When tetragonal Nb2RuRh4Pt in #139 is calculated with r2SCAN, the shear modulus G is 160 GPa and the E is 404 GPa.
When monoclinic La3Y2Si5 in #12 is calculated with r2SCAN, the atomic volume is 24.4 Å3/atom.
When monoclinic Be2B2O5 in #5 is calculated with r2SCAN, the D_calc is 3.16 g/cm^3 and the energy of cohesion is 6.38 eV atom⁻¹.
When Zn3MoO5 in P63/mmc is calculated with r2SCAN, the E_f is -1.53 eV atom⁻¹.
When lautite (CuAsS) is calculated with r2SCAN, the total magnetic moment per atom is 0.00 μ_B/atom.
We ran r2SCAN on hexagonal TiTaB4 in #191 and found that its D_calc is 8.56 g/cm^3, its energy above the lowest-energy combination of other phases is 11 meV per atom, its energy of cohesion is 7.16 eV atom⁻¹ and its D(EF) is 0.22 per eV per atom.
When monoclinic MnWO4 in #8 is calculated with BEEF-vdW, the atomic volume is 12.1 Å3/atom. As measured, MnWO4 (P2/c) has a volume of 11.53 Å³/atom (diffraction).
When the (112) face of monoclinic Fe3Ni2 in #12 is calculated with PBEsol, the E_surf is 2.45 J/m².
We ran r²SCAN+rVV10 on orthorhombic CoZnPF in #36 (remark: the magnetic order is undecided) and found that its total magnetic moment per atom is 0.04 μ_B/atom.
When cubic WTc3O12 in #229 is calculated with r2SCAN, the E_f is -1.65 eV atom⁻¹.
When cubic In2Ge2S3 in #199 is calculated with r²SCAN+rVV10, the calculated bandgap energy is 0.75 eV.
When monoclinic Bi2FeTe5 in #6 is calculated with r²SCAN+rVV10, the atomic volume is 35.0 Å3/atom.
We ran r²SCAN+rVV10 on monoclinic Bi2ZrSnS6 in #11 (no spin) and found that its atomic volume is 24.8 Å3/atom.
When InSnBSe5 in R3m is calculated with r²SCAN+rVV10, the E_f is -0.28 eV atom⁻¹.
We ran SCAN on Ba2BeP2 in Ibam and found that its atomic volume is 26.8 Å3/atom.
We ran r²SCAN+rVV10 on monoclinic CoAu2Mo2Te5 in #11 and found that its D_calc is 9.26 g/cm^3, its energy above the lowest-energy combination of other phases is 51 meV per atom, its energy of cohesion is 3.88 eV atom⁻¹ and its D(EF) is 0.16 per eV per atom.